DFT results

c-In$_2$O$_3$, Cd atom occupying an In lattice site (CdIn) | the study of a defect (r2SCAN, against HSE06's band edges) | defect's formation energy in mid-gap, under the growth that favours it: 1.73 eV
monoclinic Cs$_3$GeTe$_3$ in C2/c, #15 | DD-RSH-CAM with spin-orbit coupling | calculated excess of the least direct gap over the band gap by DD-RSH-CAM: 0.00 eV
CrB-type RuTh | DFT-r2SCAN | density: 12.40 g/cm³ | energy above competing phases: -113 meV/atom | cohesive energy: 6.66 eV/atom | states at Fermi level: 0.60 per eV per atom
periclase (MgO) | DFT-HSE06 | volume: 9.3 Å³ per atom [experimental value: volume 9.35 Å³/atom (300 K, diffraction)]
monoclinic CdAg$_2$GeSe$_3$S in Cm, #8 | HSE06+D3 | volume: 24.5 Å³ per atom
rhombohedral CrB$_2$ in R-3m, #166, (01-15) face | DFT-r2SCAN | surface energy: 2.72 J/m²
tetragonal AlHg$_2$CuTe$_4$ in I-42m, #121 | r2SCAN+rVV10 | density: 6.79 g/cm³ | energy above competing phases: 7 meV/atom | cohesive energy: 2.68 eV/atom
dolomite-type SrSnB$_2$O$_6$ | DFT-r2SCAN | static dielectric constant: 8.9
CdCN2 in R-3m | r2SCAN+rVV10 | density: 4.86 g/cm³ | energy above competing phases: -27 meV/atom | cohesive energy: 4.70 eV/atom
Cu5As2 in Ibam, (112) surface | DFT-r2SCAN | surface energy: 0.60 J/m²
rhombohedral NbZr$_3$C$_4$ in R-3m, #166, B at an interstitial site (B$_\text{i}$) | DFT-r2SCAN | volume that one added B atom takes up: 8.6 Å³ | change of the cell's net moment with one B atom added: 0.00 μB
C5H9O2N in P21/c | r2SCAN+rVV10 | net magnetic moment: 0.00 μB per atom
tetragonal PdSr$_4$Ba$_{11}$O$_{16}$ in I4/mmm, #139 | r2SCAN0 | largest atomic moment: 1.35 μB | magnetisation: 0.00 T
orthorhombic OsHfSi in Ima2, #46, (110) face | DFT-r2SCAN | surface energy: 2.71 J/m²
tetragonal ZnBa$_3$ON$_2$ in P4/mmm, #123, (110) face | the study of adsorption in HSE06+D4 (starting from r2SCAN+rVV10's structures) | adsorption energy of CO by HSE06+D4: -2.45 eV
tetragonal PdNi$_2$ in I4/mmm, #139, double counting: fixed, kelvin: 600 | r2SCAN+DMFT at 600 K with a fixed double counting, paramagnetic | paramagnet's gap by DMFT: 0.0 eV
rhombohedral BeK$_4$As$_2$ in R-3m, #166 | HSE06+D3 | volume: 31.9 Å³ per atom [experimental value: volume 34.33 Å³/atom (diffraction)]
orthorhombic In$_4$PdSr in Cmcm, #63 | r2SCAN+rVV10 | shear modulus: 30 GPa | Young's modulus: 77 GPa
tetragonal Cu$_8$Ge in I4/mmm, #139 | DFT-PBEsol | net magnetic moment: 0.00 μB per atom
cubic Sc$_2$O$_3$, (111) face | G0W0@r2SCAN, with the vacuum from r2SCAN | electron affinity by G0W0 at the most stable face: 1.42 eV | ionisation energy by G0W0 at the most stable face: 7.91 eV
Cu2InBSe4 in I-4 | r2SCAN+rVV10 | elongation of the equilibrium shape: 1.227 | flatness of the equilibrium shape: 1 | share of the equilibrium shape on its main form of face: 57 % | mean surface energy of the equilibrium shape: 0.49 J/m² | formation energy of a 5 nm particle: -0.255 eV per atom | sphericity of the equilibrium shape: 0.92
monoclinic Cd$_8$Mg$_8$OTe$_3$Se$_{12}$ in C2, #5, (201) face | DFT-r2SCAN | surface energy: 0.40 J/m²
D019 Fe3Ga in P63/mmc, (10-10) surface | DFT-r2SCAN | work function: 4.69 eV
rhombohedral ZrHf$_2$N$_2$ in R-3m, #166, (01-15) face | the study of adsorption in BEEF-vdW (on RPBE's structures) | spread of the adsorption energy of O over BEEF-vdW's ensemble: 0.38 eV
tetragonal CuPd$_2$La in I4/mmm, #139 | DFT-r2SCAN | density: 9.27 g/cm³ | energy above competing phases: 186 meV/atom | cohesive energy: 4.49 eV/atom | states at Fermi level: 0.29 per eV per atom
2H-NbSe2 in P63/mmc | r2SCAN+rVV10 | barrier to sliding: 1.88 meV/Å² | barrier to sliding, at the harder gap if there are two: 1.88 meV/Å²
trigonal Al$_{35}$FeAs$_{36}$ in P-3m1, #164, no spin | DFT-r2SCAN | formation energy: -0.29 eV per atom
Ir4Zn3Si in I4/mmm, (116) surface | DFT-r2SCAN | work function: 4.83 eV
rhombohedral ordered W$_{0.8}$Mo$_{0.2}$ in R-3m, #166 | DFT-r2SCAN | formation energy: 0.00 eV per atom
Ca2BiScO6 in P21/c | DFT-r2SCAN | volume: 12.8 Å³ per atom
Ba2Sr(PO4)2 in R-3m | DFT-HSE06 | calculated band gap: 7.17 eV
monoclinic BeZnSi$_2$N$_4$ in Pc, #7, start: r²SCAN | G0W0@r2SCAN | least direct gap by G0W0 from r2SCAN: 6.64 eV | excess of the least direct gap over the band gap by G0W0 from r2SCAN: 0.09 eV